First-principles data

optB88-vdW run on Ti5W (space group Cmmm, no. 65) (remark: doubtful: it includes the strain energy of another functional's geometry) finished: E_form = 0.03 eV/atom
r2SCAN+D3(BJ)-ATM run on Ti3S3SeTe2 (space group P31m, no. 157) finished: calculated E_gap = 0.00 eV
PBEsol run on MgTiRu2 (space group P4/mmm, no. 123) finished: E_form = -0.29 eV/atom
MS1 run on NaSr2LaSe4 (space group P2/m, no. 10), -1.5% biaxial strain parallel to (001) finished: energy relative to the unstrained structure = 3.659 meV per atom, mean in-plane stress σ∥ (positive = tensile) = -1.205 GPa
BEEF-vdW run on ScRh2Ni (space group P4/mmm) finished: Debye temperature derived from elastic moduli = 389.1 K
LDA run on ScAgS2 (space group P-421m, no. 113) finished: calculated direct band gap = 0.664 eV
r2SCAN run on TaV3WRu (space group Imm2, no. 44) finished: atomic volume = 14.5 Å³ per atom
r2SCAN run on TaIrPtNi (space group I-4m2, no. 119) finished: calculated E_gap = 0.00 eV
PBEsol run on CsBeAs (space group P63/mmc, no. 194) finished: me* = 0.28 mₑ
SevenNet-0 (machine-learned potential) run on ordered Sn0.125Ge0.75Si0.125 (space group I-4, no. 82), +1% biaxial strain parallel to (001) finished: atomic volume = 24.8 Å³ per atom
r2SCAN run on titanium trialuminide (TiAl3) (space group Fmmm, no. 69) finished: atomic volume = 15.6 Å³ per atom
r2SCAN run on TiRhZn (space group C2/c, no. 15) finished: average DOS within approximately ±0.2 eV of the Fermi level = 0.580 states/eV per atom
rVV10 run on BiSbTe3 (space group Pmn21) finished: harmonic average of the effective mass of holes over crystal directions = 0.356 mₑ; vs experiment: BiSbTe3 (R-3m): hole mass = 0.14 m_e (single crystal, cyclotron mass, p-type metallic sample, Shubnikov-de Haas oscillations)
HSE06 run on NaMg2AlS4 (space group I-42m, no. 121) (remark: without LO-TO splitting) finished: highest Γ-point phonon frequency = 440 1/cm
PBEsol run on Zn5Se4Te (space group C2/m) finished: E_form = -0.36 eV/atom
LDA run on Na3Sr3AsSb2 (space group P-62m, no. 189) finished: harmonic average of the effective mass of holes over crystal directions = 0.206 mₑ
LDA run on Pd2Si3 (space group P63/mmc, no. 194), +1.2% strain applied along the [0001] axis finished: average DOS within approximately ±0.2 eV of the Fermi level = 0.281 states/eV per atom, energy relative to the unstrained structure = 1.481 meV per atom, uniaxial stress σ (positive in tension) = 2.491 GPa
PBEsol+DMFT run on Ni2CuMg3 (space group P-3m1) finished: largest paramagnetic-state d-shell local moment at long times = 0.070 Bohr magnetons, maximum equal-time d-shell moment = 0.850 Bohr magnetons, QP mass enhancement = 1.185
r2SCAN run on ordered SnS0.25Te0.75 (space group R-3m, no. 166), +1% strain applied along the [11-20] axis (remark: without LO-TO splitting) finished: highest Γ-point phonon frequency = 180 1/cm
PBEsol run on HfS (space group P63/mmc), on the lattice of TiS finished: intrinsic resistivity at 300 K = 19.3 μΩ-cm
TPSS run on SrCuP (space group F-43m, no. 216) finished: calculated E_gap = 0.32 eV
r2SCAN+D3(BJ) run on scheelite-type scandium orthovanadate (space group I41/a, no. 88), -1.5% biaxial strain parallel to (001) finished: atomic volume = 10.1 Å³ per atom; vs experiment: unstrained ScVO4 (I41/amd): volume = 11.79 Å³/atom (296 K, diffraction)
PBEsol run on HfTiMnCo (space group P4mm, no. 99) finished: compression modulus = 188 GPa
MACE-MPA-0 (machine-learned potential) run on Ti4SnC2Se (space group P-6m2, no. 187) finished: lowest optical-branch frequency at the BZ center (negative for an imaginary mode) = 78.84 1/cm
PBEsol+DMFT run on YTiC (space group P4/nmm, no. 129) finished: largest paramagnetic-state d-shell local moment at long times = 0.208 Bohr magnetons, maximum equal-time d-shell moment = 1.562 Bohr magnetons, QP mass enhancement = 1.204
r2SCAN+SOC run on YScGe2 (space group Pm, no. 6) finished: average DOS within approximately ±0.4 eV of the Fermi level = 0.485 states/eV per atom, ΔE_mix vs. Cmcm ScGe and Cmcm YGe = 30.78 meV per atom
optB88-vdW run on tetragonal tungstic oxide (space group P4/nmm, no. 129), strained +3% in shear between [001] and [110] finished: energy relative to the unstrained structure = 2.255 meV per atom, shearing stress = 1.755 GPa
WC run on Be3ZnSe3Te (space group Pm) finished: me* = 0.40 mₑ
PBEsol run on SrGe4Se2S3 (space group Immm) finished: E_form = -0.57 eV/atom
r2SCAN run on TaVGa (space group Imma, no. 74), +0.5% biaxial strain parallel to (100) finished: average DOS within approximately ±0.2 eV of the Fermi level = 0.680 states/eV per atom, energy relative to the unstrained structure = 0.818 meV per atom, mean in-plane stress σ∥ (positive = tensile) = 1.717 GPa
DD-PBE0 run on Cs2Rb2I3Br (space group Cm) finished: calculated E_gap = 6.19 eV
PBEsol run on VCrB2 (space group Amm2, no. 38) (remark: without LO-TO splitting) finished: highest Γ-point phonon frequency = 818 1/cm